According to DFT (r2SCAN), Mn6ZnSnN2 (space group P4/mmm) has a theoretical band gap of 0.00 eV. At the hybrid DFT (HSE06) level, the Hf-Au-Ag compound HfAuAg (space group I4mm) shows a theoretical band gap of 0.00 eV. According to HSE12, the Fe-Co-Ni compound FeCo₄Ni₈ (space group C2/m) (at 8 GPa) has a theoretical band gap of 0.00 eV. At the hybrid DFT (HSE06) level, CaIrAl4Si2 (space group P4/mmm) (+2.4% shear strain between [100] and [001]) shows a theoretical band gap of 0.00 eV. At the DD-RSH-CAM level, C₁₀H₉N₃ (space group P1̄) (at 1 GPa) shows a theoretical band gap of 5.00 eV. At the hybrid DFT (HSE06) level, wurtzstannite Cu₂MnGeSe₄ shows a theoretical band gap of 1.10 eV. Measurements on Cu2MnGeSe4 (Pmn21) find a band gap of 1.48 eV. At the DFT (PBEsol) level, Y₂PbC (yttrium lead carbide) (space group P6₃/mmc) shows a theoretical band gap of 0.00 eV. According to hybrid DFT (HSE06), TaNbCo3Cu (space group R3m) has a theoretical band gap of 0.00 eV. According to hybrid DFT (HSE06), BaSrTiRuO₆ (space group F4̄3m) (+4.5% uniaxial strain along [111]) has a theoretical band gap of 0.00 eV. According to hybrid DFT (HSE06), the Sr-Co-Ga compound SrCo₂Ga₂ (space group Fddd) has a theoretical band gap of 0.26 eV. According to rev-vdW-DF2, Te₃Se₄ (space group C2/m) (at 3 GPa) has a theoretical band gap of 0.00 eV. At the r²SCAN+rVV10 level, ZrTiO₄ (zirconium titanium oxide) (space group P4̄2₁m) (+1% uniaxial strain along [001]) shows a theoretical band gap of 2.71 eV. As measured, unstrained ZrTiO4 (alloy, Pbcn) has a band gap of 3.65 eV (diffuse reflectance at room temperature).